DFT results

| Crystal | Symmetry | Case | Method | Result | experiment |
|---|---|---|---|---|---|
| Mo$_{4}$S$_{7}$Te | #156 | v$_{\mathrm{S}}^{0}$ (site 3 of 7), supercell size: 36 atoms | r2SCAN+D3(BJ) | average outward movement of the atoms coordinating the defect site 0.005 Å; largest displacement magnitude among host-lattice atoms 0.099 Å | - |
| AuPt$_{3}$Si$_{4}$Sr$_{2}$ | #115 | Ga$_{\mathrm{Au}}$, 1 in every 4 substituted | GGA-PBEsol | substitution energy 0.08 eV | - |
| NiSe | #166 | nanosheet, layer count 1 | DFT-LDA | DOS near E$_{F}$ (about ±0.2 eV) 0.734 states/eV per atom | - |
| Al$_{3}$Fe$_{6}$Hf$_{2}$Zr | #71 | - | GGA-PBEsol | formation energy referenced to the Fm$\bar{3}$m phases of HfFe$_{2}$Al and ZrFe$_{2}$Al 0.128 meV/atom; ν$_{VRH}$ 0.269; polycrystalline longitudinal elastic wave velocity v$_{l}$ 5.939 km/s; polycrystalline transverse sound velocity 3.340 km/s; θ$_{D}$ from elastic constants 467.7 K | - |
| CoPt$_{3}$ | #139 | - | HSE06 hybrid DFT | magnetic moment per atom 0.87 μ_B/atom | Co0.25Pt0.75 (Pm-3m): saturation moment per atom = 0.61 μB |
| Ba$_{2}$GePt$_{6}$Sn | #12 | Ge$_{\mathrm{i}}^{0}$, supercell size: 30 atoms | BLYP | DOS near E$_{F}$ (about ±0.4 eV) 0.395 states/eV per atom | - |
| BaMgO$_{7}$Si$_{2}$Sr | #4 | - | mBJ | conduction-band effective mass 0.55 m0 | - |
| C$_{5}$Ta$_{3}$Ti$_{2}$ | #166 | Ta$_{\mathrm{Ti}}^{0}$, supercell size: 40 atoms | r2SCAN meta-GGA | average outward movement of the atoms coordinating the defect site 0.010 Å; largest displacement magnitude among host-lattice atoms 0.025 Å | - |